Computed values

Ca2ZnN2 (I4/mmm) / PBEsol / bulk modulus: 88 GPa
bcc vanadium / PBEsol / bulk modulus: 198 GPa; vs experimental value: bulk modulus = 158 GPa
AlBN2 (R3m), -3% biaxial strain in the (11-20) plane / PBEsol / bulk modulus: 289 GPa
rock-salt lanthanum phosphide / PBEsol / bulk modulus: 78 GPa; vs experimental value: bulk modulus = 67 GPa
NiCuAl2 (R3m) / EAM (force field) (remark: doubtful: it relaxed to a cell whose proportions differ from the given one's by over 8%) / bulk modulus: 81 GPa
cubic As$_4$Li$_4$MgZn$_3$ (P$\bar{4}$3m) / PBEsol / bulk modulus: 57 GPa
tetragonal AlN$_2$Sc (P4/mmm) / LDA / bulk modulus: 241 GPa
Cd2TeSe (P-4m2) / PBEsol / bulk modulus: 47 GPa
TiSiC2 (R3m) / PET-OMat-S (machine-learned potential) / bulk modulus: 172 GPa
tetragonal hafnium dihydride / PET-OMAD-S (machine-learned potential) / bulk modulus: 155 GPa
zinc-blende boron arsenide, ε$_{biax}$ = -2.4% in the (001) plane / PBEsol / bulk modulus: 163 GPa; vs experimental value: unstrained BAs (zinc blende, F-43m): bulk modulus = 148 GPa
full-Heusler GeLiPd$_2$ / PBEsol / bulk modulus: 142 GPa
tetragonal BeSe$_3$Zn$_2$ (I$\bar{4}$m2) / PBEsol / bulk modulus: 69 GPa
tetragonal CoTi$_3$ (P4/mmm) / EAM (force field) / bulk modulus: 117 GPa
bcc barium / PET-OMAD-S (machine-learned potential) / bulk modulus: 7 GPa; vs experimental value: bulk modulus = 10.3 GPa (bcc, 298 K, annealed)
AlB2-type NbB2 (P6/mmm) / PBEsol / bulk modulus: 303 GPa
zinc selenide (ZnSe) / PBEsol / bulk modulus: 65 GPa; vs experimental value: bulk modulus = 62.4 GPa
monoclinic AlCu$_3$O$_6$Rh$_2$ (C2/m) / PET-OMAD-S (machine-learned potential) / bulk modulus: 177 GPa
tetragonal NbTa (P4/nmm) / PBEsol / bulk modulus: 196 GPa
face-centered cubic technetium / PBEsol / bulk modulus: 330 GPa; vs experimental value: Tc (P63/mmc): bulk modulus = 281 GPa
cubic AlMoTiW (F$\bar{4}$3m) / SevenNet-l3i5 (machine-learned potential) / bulk modulus: 188 GPa
TaSiC2 (P-4m2) / PET-OMAD-S (machine-learned potential) / bulk modulus: 204 GPa
perovskite potassium zinc fluoride / PBEsol / bulk modulus: 82 GPa; vs experimental value: bulk modulus = 79.97 GPa (cubic perovskite, 295 K, adiabatic, from single-crystal elastic constants, ultrasonic pulse)
α-KHF2 (I4/mcm), at 8 GPa / PBEsol / bulk modulus: 68 GPa; vs experimental value: KHF2 (I4/mcm) at ambient pressure: bulk modulus = 25.1 GPa (powder)
trigonal AlBP$_2$ (P3m1) / PBEsol / bulk modulus: 108 GPa
pyrite-type ruthenium diselenide, pressure: 6 GPa / PET-OMAD-S (machine-learned potential) / bulk modulus: 175 GPa
hcp Sc (P63/mmc) / PET-OMAD-S (machine-learned potential) / bulk modulus: 48 GPa; vs experimental value: bulk modulus = 56.6 GPa (α, close-packed hexagonal, 300 K)
cubic VZn$_3$ (Pm$\bar{3}$m), pressure: 2 GPa / PBEsol / bulk modulus: 144 GPa
cubic AgY (Pm$\bar{3}$m) / PET-OMAD-S (machine-learned potential) / bulk modulus: 68 GPa; vs experimental value: bulk modulus = 70.1 GPa (single crystal, from measured single-crystal elastic constants)
Heusler AlCu$_2$Zr (Fm$\bar{3}$m) / PBEsol / bulk modulus: 141 GPa
iridium (Ir) / PBEsol / bulk modulus: 388 GPa; vs experimental value: bulk modulus = 371 GPa (polycrystal, 298 K)
Hf3NbC4 (Pm-3m) / PET-OMAD-S (machine-learned potential) / bulk modulus: 248 GPa